First-principles data

Compound	Space group	Case	Functional	Incompressibility [GPa]	expt.
SnCd2F6	Cmmm	-	DFT (PBE)	84	-
Zr4C3N	Pm-3m	-	MACE-MPA-0 (machine-learned potential)	269	-
WMo3	P2/m	-	SevenNet-l3i5 (machine-learned potential)	280	-
rock-salt YS	Fm-3m	-	DFT (PBE)	95	bulk modulus = 96.95 GPa (single crystal, from ultrasonic single-crystal elastic constants)
B2 TiRu	-	-	DFT (PBEsol)	238	-
awaruite (Ni3Fe)	-	-	DFT (PBEsol)	226	-
Li2ClBr	R-3m	-	SevenNet-0 (machine-learned potential)	28	-
L12-ordered CuPt3	-	-	EAM (force field)	263	-
Mo2WS9	P-3m1	-	PET-MAD-S 1.6 (machine-learned potential)	105	-
YZn	Pm-3m	in the LaZn lattice	MACE-MPA-0 (machine-learned potential)	30	unstrained YZn (Pm-3m): bulk modulus = 62 GPa
LaN	Fm-3m	in the LaO lattice	PW91	163	LaN (rocksalt (B1), Fm-3m): bulk modulus = 135 GPa (powder, 300 K, high-pressure XRD)
Bi4OSe4Te	Cm	-	MACE-MPA-0+D3(BJ) (machine-learned potential)	25	-